Ga₂Al₂P₃Sb in #160, shear strain of +2.25% between the [0001] and [11̄00] directions / HSE06 hybrid DFT / theoretical Eg (direct) 0.860 eV / strain energy 1.465 meV atom⁻¹ / shearing stress 0.933 GPa
K₄AuBr₂Cl in #10 / HSE06 hybrid DFT / theoretical Eg (direct) 3.814 eV
Cd₅SeTe₄ in #44 / r2SCAN0 / theoretical Eg (direct) 2.255 eV; vs experiment: Cd5SeTe4 (alloy, F-43m): band gap 1.43 eV (photoluminescence)
SrCuAgPbSSe₃ in #1 / HSE06 hybrid DFT / theoretical Eg (direct) 0.853 eV
macedonite (PbTiO₃), -2.4% strain applied along the [100] axis / MS-B86bl / theoretical Eg (direct) 2.848 eV
In₂Ga₃Al₂P₇ in #160 / HSE06 hybrid DFT / theoretical Eg (direct) 1.846 eV
cubic BAs, biaxially strained by +2% in the (110) plane, cell otherwise fixed / WC / theoretical Eg (direct) 2.933 eV; vs experiment: unstrained BAs (F-43m): smallest direct gap 4.12 eV (298 K, ellipsometry)
In₃Al₃P₅Bi in #8 / r2SCAN meta-GGA / theoretical Eg (direct) 0.742 eV
CdPb₃SeTe₃ in #160 / HSE06 hybrid DFT / theoretical Eg (direct) 1.120 eV
BiSeBr in #11 / vdW-DF3-opt2 / theoretical Eg (direct) 1.344 eV; vs experiment: BiSeBr (Pnma): smallest direct gap 1.54 eV (film, room-temperature photoluminescence peak)
ZrTiPt2Si2 in P-4m2, -2.4% biaxial strain in the (100) plane / GGA-PBEsol / theoretical Eg (direct) 1.040 eV
CdZrF₆ in #225, pressure: 16 GPa / GGA-PBEsol / theoretical Eg (direct) 6.482 eV
MgCd₂Hg₂Se₅ in #119, under uniaxial strain of -3.6% in the [110] direction, other dimensions fixed / HISS / theoretical Eg (direct) 1.314 eV / strain energy 7.987 meV atom⁻¹ / σ_uniaxial (tensile > 0) -2.556 GPa
In₂SnTeO₈ in #65 / rev-vdW-DF2 / theoretical Eg (direct) 0.395 eV
AgAlC₄P₂N₂ in #35 / DD-PBE0 / theoretical Eg (direct) 5.906 eV
Sc2S3 in C2/m, -2.25% uniaxial strain along [010] / HSE06 hybrid DFT / theoretical Eg (direct) 2.239 eV; vs experiment: unstrained Sc2S3 (Fddd): band gap 2.8 eV